δ′-Ti2N [I41/amd] (-0.75% biaxial strain in the (001) plane) was studied in GFN1-xTB (tight binding), where its atomic volume equals 12 Å³ per atom. Measurements on unstrained Ti2N (I41/amd) find a volume of 12.58 Å³/atom (diffraction).

Within SevenNet-0 (machine-learned potential), VCo2Ge [Fm-3m] (at 12 GPa) is found to have an atomic volume of 11 Å³ per atom.

NbNiSi [F-43m] was studied in DFT-PBEsol, where its atomic volume equals 15 Å³ per atom.

HfZrO4 (HZO) [P21212] was studied in DFT-PBEsol, where its atomic volume equals 12 Å³ per atom.

SnGeC14 [P-4m2] was studied in DFT (LDA), where its atomic volume equals 7 Å³ per atom.

In3Ga3N4As2 [Cm] (+3% biaxial strain in the (001) plane) was studied in PET-OMat-S (machine-learned potential), where its atomic volume equals 18 Å³ per atom.

Within DFT-r2SCAN, TiTaC2 [P4/mmm] ([100] axis strained uniaxially by +1%) is found to have an atomic volume of 11 Å³ per atom.

Within SevenNet-l3i5 (machine-learned potential), GeSiCSn [Pmn21] (+1.5% uniaxial strain along [100]) is found to have an atomic volume of 17 Å³ per atom.

Within WC, InAlN2 [P3m1] ([0001] axis strained uniaxially by -3%) is found to have an atomic volume of 13 Å³ per atom.

Within DFT-r2SCAN, beta-silicon nitride is found to have an atomic volume of 10 Å³ per atom. Experiment gives it a volume of 10.42 Å³/atom (diffraction).

Within LAK, TlGaBi2 [P4/mmm] ([100] axis strained uniaxially by +0.8%) is found to have an atomic volume of 33 Å³ per atom.

Within DFT-r2SCAN, CuAu-ordered GaAlAs2 is found to have an atomic volume of 23 Å³ per atom.

TiSiC2 [P63mc] was studied in SevenNet-l3i5+D3(BJ) (machine-learned potential), where its atomic volume equals 12 Å³ per atom.

AlBNP [P3m1] (+1% (0001) biaxial strain) was studied in DFT (LDA), where its atomic volume equals 11 Å³ per atom.

Within PBE+rVV10L, WMoSe2Te2 [P3m1] is found to have an atomic volume of 23 Å³ per atom.

Within DFT (LDA), Bi2Te3-type In2Te3 [R-3m] is found to have an atomic volume of 29 Å³ per atom. As measured, In2Te3 (F-43m) has a volume of 35.18 Å³/atom (diffraction).

Within CHGNet 0.3.0 (machine-learned potential), CsCl-type IrAl is found to have an atomic volume of 14 Å³ per atom.

Within DFT-r2SCAN, BaSrHf2O6 [P4/mmm] is found to have an atomic volume of 14 Å³ per atom.

Within MACE-MPA-0 (machine-learned potential), Lu2ScAlO6 [P-6m2] is found to have an atomic volume of 12 Å³ per atom.

Within DFT-PBEsol, K3MoBr6 [Fm-3m] is found to have an atomic volume of 35 Å³ per atom.

Al3InP4 [P-43m] was studied in DFT-PBEsol, where its atomic volume equals 22 Å³ per atom.

Y2Se3 (yttrium(III) selenide) [R-3m] was studied in PBE+D3(BJ), where its atomic volume equals 27 Å³ per atom.

antiperovskite Mn3ZnC [Pm-3m] (moments aligned ferromagnetically) was studied in DFT-PBE, where its atomic volume equals 12 Å³ per atom.

Within DFT-PBE, VWO5 [Pmn21] is found to have an atomic volume of 13 Å³ per atom.